First-principles data

* CuSbTe2 (copper antimony ditelluride) [No. 166]: GGA-PBEsol mean atomic volume 24.6 Å³ per atom
* Sc5InN6 [No. 65], -3% biaxial strain in the (001) plane: GGA-PBEsol longest Sc–neighbour distance in the first coordination sphere 2.293 Å, lattice strain perpendicular to the (001) planes 1.951 %
* Pb2SSe [P4/mmm], +2% uniaxial strain along [001]: GGA-PBE E(ε) − E(0) 3.701 meV/atom, uniaxial stress (tension positive) 2.028 GPa
* MoTiN2 [P4/mmm]: WC D(E) averaged from about 0.2 eV below to about 0.2 eV above E_F 0.574 states/eV per atom, average electron speed at the Fermi level 5.589 10⁵ m/s
* hexagonal erbium disilicide, +2% uniaxial strain along [0001], other dimensions held: MACE-MPA-0 (machine-learned potential) E(ε) − E(0) 3.182 meV/atom, uniaxial stress (tension positive) 2.686 GPa
* GeTiO4 [No. 216], -4.5% biaxial strain in the (001) plane, other dimensions held: rigid-ion Morse (force field) E(ε) − E(0) 66.20 meV/atom, average in-plane stress (tensile positive) -11.75 GPa
* fcc metallic silver: GGA-PBEsol average electron speed at the Fermi level 14.12 10⁵ m/s, VRH shear modulus G 35.92 GPa, isotropic Young's modulus in the Voigt–Reuss–Hill (VRH) scheme 97.96 GPa, elastic stiffness coefficient c11 145.1 GPa, elastic stiffness coefficient c12 106.8 GPa, elastic stiffness coefficient c44 54.68 GPa; vs measured: shear modulus = 30 GPa (polycrystal, annealed, commercial purity), Young's modulus = 82.7 GPa (isotropic), C11 = 120 GPa (fcc, single crystal, 298 K), C12 = 93.4 GPa (single crystal, 293 K), C44 = 45.5 GPa (single crystal, 298 K)
* SbVTe4 [No. 194]: optB86b-vdW D(E) averaged from about 0.4 eV below to about 0.4 eV above E_F 0.719 states/eV per atom, spin polarization near the Fermi level 34.17 %, maximum spin magnetic moment on a single atom 1.223 μ_B
* tetragonal BaNi2As2 [No. 139], -1.2% uniaxial strain along [110]: GGA-PBEsol average transverse strain 0.518 %
* ZrTiPb2 [No. 51]: GGA-PBE D(E) averaged from about 0.2 eV below to about 0.2 eV above E_F 0.508 states/eV per atom
* CdNi3O4 [No. 221]: GGA-PBE D(E) averaged from about 0.2 eV below to about 0.2 eV above E_F 0.222 states/eV per atom
* TaNb6N7 [No. 187]: PET-MAD-S 1.6 (machine-learned potential) mean atomic volume 10.9 Å³ per atom
* Hf4Ni3P8 [No. 115], on the lattice of Ti4Ni3P8: GGA-PBEsol D(E) averaged from about 0.4 eV below to about 0.4 eV above E_F 0.342 states/eV per atom
* Sr3RuMnO7 [No. 107]: PBE+U unit-cell edge length a 3.932 Å, cell length c 20.48 Å
* AgAl [R-3m], +1.6% uniaxial strain along [0001]: SevenNet-0 (machine-learned potential) mean atomic volume 17.0 Å³ per atom
* IrNiSi4 [No. 166], at 2 GPa: GGA-PBEsol D(E) averaged from about 0.2 eV below to about 0.2 eV above E_F 0.215 states/eV per atom
* TiAgPt2 [No. 123]: GGA-PBEsol formation energy -0.49 eV per atom
* Sn5ZnSSe5 [No. 6]: GGA-PBE calculated lowest direct bandgap 1.048 eV
* PbZrO3 [P4mm]: PET-OMAD-S (machine-learned potential) mean atomic volume 14.4 Å³ per atom; vs measured: PbZrO3 (Pbam): volume = 14.27 Å³/atom (100 K, diffraction)
* monoclinic hafnium dioxide, -1% biaxial strain in the (100) plane: GW (G0W0 from PBE) calculated lowest direct bandgap 5.571 eV; vs measured: unstrained HfO2 (monoclinic, P21/c): smallest direct gap = 5.61 eV (powder, 300 K, diffuse reflectance)
* MgCoO2 [No. 156]: GGA-PBE (remark: not the ground state; without LO-TO splitting) ω_max(Γ) 527 1/cm
* PdAg3Cu2Sn2 [Pm], +1% biaxial strain in the (100) plane, other dimensions held: GGA-PBE D(E) averaged from about 0.2 eV below to about 0.2 eV above E_F 0.315 states/eV per atom
* Mo4O5 [I4/m]: r2SCAN+rVV10 (remark: doubtful: the cell's symmetry or starting geometry may have kept it from a lower structure) D(E) averaged from about 0.2 eV below to about 0.2 eV above E_F 0.611 states/eV per atom
* SiO2 (silicon(IV) oxide) [No. 9], at 6 GPa: PBE+D3(BJ) (remark: doubtful) hole effective mass (harmonic mean over directions) 3.051 m0